DFT results

wurtzite CdSe [P63mc], -1.6% biaxial strain in the (0001) plane by bond-order (force field) (remark: without LO-TO splitting) => top zone-centre optical mode 234 cm^-1
CsIn4Se3 [P4/mmm] by PET-OMAD-S (machine-learned potential) (remark: without LO-TO splitting) => top zone-centre optical mode 124 cm^-1
HfZrGe2O8 [I-4m2] by PBEsol (remark: without LO-TO splitting) => top zone-centre optical mode 887 cm^-1
NbMoCo2 [Cmmm] by PET-OMat-S (machine-learned potential) (remark: without LO-TO splitting) => top zone-centre optical mode 262 cm^-1
titanium(IV) selenide (TiSe2), free-standing 2D crystal by PBEsol (remark: without LO-TO splitting) => top zone-centre optical mode 309 cm^-1
CuAu-ordered InGaSb2 [P-4m2], -1% uniaxial strain parallel to [110] by PET-OMat-S (machine-learned potential) (remark: without LO-TO splitting) => top zone-centre optical mode 192 cm^-1
CdH2O2, free-standing 2D crystal by PBEsol (remark: without LO-TO splitting) => top zone-centre optical mode 3773 cm^-1
Hf3Nb2CN4 [R-3m] by PET-OMAD-S (machine-learned potential) (remark: without LO-TO splitting) => top zone-centre optical mode 663 cm^-1
Cu2InGaO4 [P2/m], with the lattice vectors of Cu2InAlO4 by PBEsol (remark: without LO-TO splitting) => top zone-centre optical mode 721 cm^-1
Ta3Nb3Si4 [Amm2] by MACE-MPA-0 (machine-learned potential) (remark: without LO-TO splitting) => top zone-centre optical mode 416 cm^-1
tantalum monophosphide (TaP) [P-6m2], ε_biax = -1.2% in the (0001) plane by PBE (remark: without LO-TO splitting) => top zone-centre optical mode 360 cm^-1 [experiment: unstrained TaP (non-centrosymmetric body-centred tetragonal (NbAs type), I41md): highest zone-centre phonon = 410.9 cm⁻¹ (single crystal, 300 K, polarized micro-Raman)]
Lu2Ge2O5 [P-3m1] by rVV10 (remark: without LO-TO splitting) => top zone-centre optical mode 473 cm^-1
2H-SiC [P63mc], +0.5% biaxial strain in the (0001) plane by PBE (remark: without LO-TO splitting) => top zone-centre optical mode 811 cm^-1 [experiment: unstrained SiC (3C (zinc blende), F-43m): highest zone-centre phonon = 797.5 cm⁻¹ (292 K, FTIR reflectance)]
HfSiTe [P4/nmm] by rev-vdW-DF2 (remark: without LO-TO splitting) => top zone-centre optical mode 323 cm^-1
h-boron nitride, [1-100], [11-20] shear strain component = +2.25% by rev-vdW-DF2 (remark: without LO-TO splitting) => top zone-centre optical mode 1360 cm^-1 [experiment: unstrained BN (hexagonal, AA' stacking, P63/mmc): highest zone-centre phonon = 1366 cm⁻¹ (Raman spectroscopy)]
BiAlSb2 [P-4m2] by MACE-MPA-0+D3(BJ) (machine-learned potential) (remark: without LO-TO splitting) => top zone-centre optical mode 291 cm^-1
MgZnO2 [R3m], under biaxial strain of +1.5% in the (0001) plane, other dimensions fixed by WC (remark: without LO-TO splitting) => top zone-centre optical mode 532 cm^-1
Na2PtO2 [Immm], ε_biax = +2.4% in the (001) plane by PET-OMAD-S (machine-learned potential) (remark: without LO-TO splitting) => top zone-centre optical mode 545 cm^-1
CuPt-ordered In2PAs [R3m], ε_biax = +1% in the (0001) plane by PBE (remark: without LO-TO splitting) => top zone-centre optical mode 285 cm^-1
Ga2Se2Te, sheet by CHGNet 0.3.0 (machine-learned potential) (remark: without LO-TO splitting) => top zone-centre optical mode 239 cm^-1
Li2TaSbO6 [R3] by PET-OMat-S+D3(BJ) (machine-learned potential) (remark: without LO-TO splitting) => top zone-centre optical mode 848 cm^-1
anatase-type zirconium oxide by PBEsol (remark: without LO-TO splitting) => top zone-centre optical mode 616 cm^-1 [experiment: ZrO2 (monoclinic, P21/c): highest zone-centre phonon = 753 cm⁻¹ (powder, Raman spectroscopy)]
Ta8CN7 [Pm] by PET-MAD-S 1.6 (machine-learned potential) (remark: without LO-TO splitting) => top zone-centre optical mode 722 cm^-1
SnGe7Pb4 [Cm] by MACE-MPA-0 (machine-learned potential) (remark: without LO-TO splitting) => top zone-centre optical mode 213 cm^-1
Sr2SbNbO6 [P4/mmm] by SevenNet-0 (machine-learned potential) (remark: without LO-TO splitting) => top zone-centre optical mode 563 cm^-1
ScInSe3 [P3m1] by PBE+D3(BJ) (remark: without LO-TO splitting) => top zone-centre optical mode 328 cm^-1
BST 50/50 (BaSrTi2O6) [P4/mmm], -1.5% uniaxial strain parallel to [001] by rigid-ion Morse (force field) (remark: without LO-TO splitting) => top zone-centre optical mode 709 cm^-1
WMoO6 [P4/mmm] by PET-MAD-S 1.6 (machine-learned potential) (remark: without LO-TO splitting) => top zone-centre optical mode 891 cm^-1
Ag2ClI [P3m1] by GFN1-xTB (tight binding) (remark: without LO-TO splitting) => top zone-centre optical mode 192 cm^-1
LiCdSn [P6_3/mmc] by MACE-MPA-0 (machine-learned potential) (remark: without LO-TO splitting) => top zone-centre optical mode 229 cm^-1
BaSnO2 [P4mm] by LDA (remark: without LO-TO splitting) => top zone-centre optical mode 333 cm^-1
Sc2In2AlN5 [R3m] by PET-OMAD-S (machine-learned potential) (remark: without LO-TO splitting) => top zone-centre optical mode 655 cm^-1